DFT (r2SCAN) gives O substituting for N in h-ScN in P63/mmc (1 in 16) a unit-cell parameter a of 3.708 Å, a cell length c of 4.485 Å, a mean dopant-site bond length (CN = 5) of 2.217 Å and a per-atom volume change ΔV/V_0 of -0.311 %.
DFT (PBEsol) predicts that LaNiBN in P4/nmm has a unit-cell parameter a of 3.705 Å and a cell length c of 7.369 Å. Experiment gives it a = 3.73 Å.
DFT (PBEsol) predicts that La3Si2 in P4/mbm has a unit-cell parameter a of 7.828 Å and a cell length c of 4.367 Å. In experiments on it, a = 7.87, c = 4.5 Å.
DFT (PBEsol) predicts that boron replacing carbon (B_{C}) in ZrC in P6_3/mmc (substitution level 1/16) has a unit-cell parameter a of 3.873 Å, a cell length c of 4.681 Å, a mean dopant-site bond length (CN = 5) of 2.325 Å and a per-atom volume change ΔV/V_0 of 0.835 %.